RPA@r2SCAN gives Sc<sub>5</sub>N<sub>4</sub> (R-3m) a ΔH<sub>f</sub> of -1.84 eV per atom.
r2SCAN meta-GGA gives ordered K<sub>0.5</sub>Na<sub>0.5</sub>Se<sub>3</sub>At (R3) (remark: without LO-TO splitting) a maximum zone-center phonon frequency (no LO-TO splitting) of 264 cm⁻¹.
BLYP predicts that Rb2MgSiTe4 (I-42m) has an electron effective mass m* of 0.55 m₀.
r2SCAN meta-GGA gives CrB-type yttrium monosilicide (-1.5% (100) biaxial strain) an a-axis lattice constant of 4.327 angstrom, a unit-cell edge length b of 10.41 angstrom, a lattice parameter c of 3.781 angstrom, a ρ<sub>calc</sub> of 4.565 g/cc, an average nearest-neighbor distance of 2.708 angstrom and a min. Si–1NN distance of 2.466 angstrom. Measurements on YSi (Cmcm) find a = 4.251, b = 10.526, c = 3.826 Å (on the paper's own axes). Measurements on unstrained YSi (BCr type, Cmcm) find a density of 4.54 g/cm³.
rVV10 gives copper metasilicate (Pmma) (remark: not the ground state; without LO-TO splitting) a maximum zone-center phonon frequency (no LO-TO splitting) of 1020 cm⁻¹.
DFT (PBEsol) predicts that L12-ordered Pt<sub>3</sub>Co (-1.5% (001) biaxial strain) has a volume of 13.9 Å³ per atom. Measurements on unstrained Pt3Co (Pm-3m) find a volume of 14.06 Å³/atom (diffraction).
r2SCAN+SOC predicts that AlNbZrC (P-6m2) has a ΔH<sub>f</sub> of -0.70 eV per atom.
PET-MAD-S 1.6 (machine-learned potential) gives Sr7CaAs4 (R3m) (on the lattice of Sr7CaP4) (remark: without LO-TO splitting) a maximum zone-center phonon frequency (no LO-TO splitting) of 199 cm⁻¹.
HSE06 hybrid DFT gives PbSn<sub>2</sub>Si (P3m1) a volume of 32.3 Å³ per atom.
HISS gives GaCo<sub>2</sub>Zn (Fm-3m) a mean density of states in a window of roughly ±0.2 eV centred on E<sub>F</sub> of 0.252 states/eV per atom and a mean Fermi velocity ⟨v<sub>F</sub>⟩ of 8.161 10⁵ m/s.
HSE12 gives ZnLi<sub>3</sub> (P4/mmm) (remark: doubtful: it relaxed to a cell whose proportions differ from the given one's by over 8%) a mean density of states in a window of roughly ±0.2 eV centred on E<sub>F</sub> of 0.346 states/eV per atom and a mean Fermi velocity ⟨v<sub>F</sub>⟩ of 8.242 10⁵ m/s.
WC gives ordered Ga<sub>0.4</sub>Al<sub>0.6</sub>P<sub>0.2</sub>As<sub>0.8</sub> (R3m) a calculated smallest direct gap of 1.247 eV.